Task: estimate the r²SCAN result for rhombohedral Ta2Mo5 [R-3m].
Answer: heat of formation -0.15 eV atom⁻¹

Task: estimate the r²SCAN result for CaCu5 [P6/mmm].
Answer: average volume per atom 14.7 Å3/atom

Task: estimate the r²SCAN result for a tetragonal Ag16ScIn7B8S32(1 0 2) slab [I-4].
Answer: surface energy σ 0.42 J/m^2

Task: estimate the r2SCAN+rVV10 result for Cu2HgSiTe4 [I-4] (remark: with most of the surface rearranged).
Answer: mean specific surface energy of the Wulff polyhedron 0.47 J/m^2, flatness of the minimum-surface-energy crystal shape 1, elongation of the Wulff shape 1.07 and ΔE_f (5 nm particle) -0.004 eV atom⁻¹

Task: estimate the r²SCAN result for PrInO3 [Pnma].
Answer: electronic contribution to the dielectric constant from r2SCAN 4.43

Task: estimate the HSE06 result for orthorhombic silver(I) chromate.
Answer: computed energy band gap 2.93 eV
In the lab, it shows an optical gap of 1.8 eV (at room temperature, by optical absorption, on a single crystal).

Task: estimate the r2SCAN+rVV10 result for cubic lithium antimonide (Li3Sb) [Fm-3m].
Answer: modulus of rigidity 29 GPa and elastic modulus (E) 68 GPa

Q: What does r²SCAN give for tetragonal MgPd [P4/mmm] (spin-restricted)?
A: The modulus of rigidity is 38.6 GPa and the elastic modulus (E) is 103 GPa.

Q: What does r2SCAN+U give for a neutral manganese vacancy in rhombohedral ZnMnF6 [R-3] (Mn-rich limit)?
A: The ΔE_f is 15.57 eV.

Q: What does r2SCAN, against HSE06's band edges give for a chromium dopant on a zirconium site in monoclinic Zr2ON2 [C2/m]?
A: The donor level below the CBM is 1.59 eV, the acceptor transition level relative to the valence band maximum is 1.61 eV and the deepest defect transition level, from the nearer of the VBM and CBM is 1.30 eV.

Q: What does r²SCAN give for tetragonal CaBe2N2 [I4/mcm]?
A: The electronic contribution to the dielectric constant from r2SCAN is 4.77.

Q: What does RPBE give for the (001) surface of ε1-Cu3Ge [Pmmn] (remark: on (001), next to Cu and Ge)?
A: The RPBE energy barrier for O2 dissociation from the molecularly adsorbed state is 0.40 eV, the RPBE transition-state energy for O2 dissociation is 0.02 eV and the dissociative chemisorption energy of O2 with fragments on neighbouring sites at the RPBE level is -2.32 eV.

Task: estimate the BEEF-vdW, on RPBE's structures result for a shandite-type Rh3Pb2S2(0001) slab.
Answer: H adsorption energy (BEEF-vdW) -0.10 eV, S adsorption energy (BEEF-vdW) -0.86 eV and difference in adsorption energies ΔE_ads(H) − ΔE_ads(S) at the BEEF-vdW level 0.76 eV

Task: estimate the HSE06 result for La24Al7MoO48 [Cm].
Answer: heat of formation -3.41 eV atom⁻¹

Task: estimate the r2SCAN+U result for a tetragonal SrNi2(AsO4)2(1 1 0) slab [I41cd].
Answer: surface energy σ 1.54 J/m^2

Q: What does r²SCAN give for a tetragonal Ga2TeSe2(1 0 0) slab [I41md]?
A: The surface energy σ is 0.49 J/m^2.